tetragonal Mo<sub>2</sub>NiPtTi<sub>8</sub> [I4/mmm], biaxial ε<sub>∥</sub> = -0.75%, (100) plane / HSE06 hybrid DFT / cell volume per atom: 15 Å3/atom
tetragonal AsB<sub>2</sub>P [P-4m2] / GFN1-xTB (tight binding) / cell volume per atom: 13 Å3/atom
BaLaZn2Sb2 [P-3m1] / r2SCAN meta-GGA / cell volume per atom: 29 Å3/atom
trigonal ordered Ta<sub>0.5</sub>Nb<sub>0.5</sub>Mo<sub>2</sub> [P-3m1] / SCAN+rVV10 / cell volume per atom: 16 Å3/atom
CaRhZn2 [R3m] / r2SCAN+SOC / cell volume per atom: 20 Å3/atom
TaIrRhZn [I-4m2], +0.75% uniaxial strain along [001] / LAK / cell volume per atom: 15 Å3/atom
GaCl [Cmcm], +1.6% uniaxial strain along [001] / optB88-vdW / cell volume per atom: 26 Å3/atom
tetragonal Ba<sub>4</sub>O<sub>8</sub>Sr<sub>2</sub>Zr [I4/mmm] / r2SCAN+D3(BJ) / cell volume per atom: 20 Å3/atom
monoclinic Cu<sub>2</sub>NiO<sub>4</sub>Pb [P2/m] / HSE06 hybrid DFT (remark: not the ground state) / cell volume per atom: 13 Å3/atom
tetragonal ordered In<sub>0.6</sub>Al<sub>0.4</sub>P [I-4m2], biaxial ε<sub>∥</sub> = -1%, (001) plane / rVV10 / cell volume per atom: 24 Å3/atom
monoclinic AuBaF<sub>6</sub>Na [C2] / HSE03 / cell volume per atom: 18 Å3/atom
monoclinic AlZn<sub>3</sub> [C2/m], biaxial ε<sub>∥</sub> = +1%, (010) plane / HSE06 hybrid DFT (remark: doubtful: the k-mesh, or the interpolation on it, may be too coarse) / cell volume per atom: 16 Å3/atom
monoclinic CGe<sub>3</sub>Si<sub>2</sub>SnTa [Cm] / mBEEF / cell volume per atom: 21 Å3/atom
tetragonal NNbO<sub>2</sub>Sr [I4cm], uniaxial strain ∥ [110]: +1% / SevenNet-l3i5+D3(BJ) (machine-learned potential) / cell volume per atom: 14 Å3/atom
Cu2TlAlS4 [I-4] / r2SCAN+SOC / cell volume per atom: 20 Å3/atom
SrPdF6 [Fm-3m], +2% biaxial strain in the (001) plane / HSEsol / cell volume per atom: 20 Å3/atom
tetragonal AlNi<sub>7</sub> [I4/mmm], biaxial ε<sub>∥</sub> = -0.75%, (100) plane / HSE06 hybrid DFT (remark: doubtful) / cell volume per atom: 11 Å3/atom
cubic GaRhRuZr [F-43m] / DFT-LDA / cell volume per atom: 15 Å3/atom
hexagonal ClF<sub>2</sub>K [P6<sub>3</sub>/mmc] / DFT (PBEsol) / cell volume per atom: 23 Å3/atom
orthorhombic Cu<sub>2</sub>S<sub>2</sub>Se<sub>2</sub>TiZn [Fmm2] / r2SCAN+SOC / cell volume per atom: 20 Å3/atom
hexagonal PtRhTi [P6<sub>3</sub>/mmc] / DFT (PBEsol) / cell volume per atom: 14 Å3/atom
dreyerite (bismuth orthovanadate), biaxial ε<sub>∥</sub> = -1.6%, (001) plane / DFT (PBEsol) / cell volume per atom: 14 Å3/atom; vs expt.: unstrained BiVO4 (I41/amd): volume = 14.63 Å³/atom (diffraction)
Ta3Nb4 [I4/mmm] / PET-OMAD-S (machine-learned potential) / cell volume per atom: 18 Å3/atom
orthorhombic ordered SrLaNa<sub>0.5</sub>Li<sub>0.5</sub>SSe<sub>2</sub> [Amm2] / PET-OMat-S (machine-learned potential) / cell volume per atom: 27 Å3/atom
Pb5SnTe6 [C2/m], +2.25% biaxial strain in the (100) plane / DFT (PBEsol) / cell volume per atom: 34 Å3/atom
monoclinic ordered In<sub>0.25</sub>Al<sub>0.5</sub>Ga<sub>0.25</sub>As<sub>0.25</sub>Sb<sub>0.75</sub> [Pm] / r2SCAN+D4 / cell volume per atom: 29 Å3/atom
PdAl6Ge2 [P-62m] / OFR2 / cell volume per atom: 17 Å3/atom
orthorhombic AsB<sub>5</sub>N<sub>3</sub>P [Imm2], at p = 4 GPa / GFN1-xTB (tight binding) / cell volume per atom: 8 Å3/atom
tetragonal Br<sub>2</sub>CaCs<sub>2</sub>I<sub>2</sub> [I4/mmm] / r2SCAN meta-GGA / cell volume per atom: 45 Å3/atom
tetragonal ordered Cs<sub>2</sub>Se<sub>0.5</sub>Te<sub>0.5</sub> [P4/mmm] / DFT-LDA / cell volume per atom: 49 Å3/atom
Sc2SeTe [P63/mmc] / DFT-LDA / cell volume per atom: 22 Å3/atom
HgZn2S2Te [P3m1] / PET-OMat-S (machine-learned potential) / cell volume per atom: 26 Å3/atom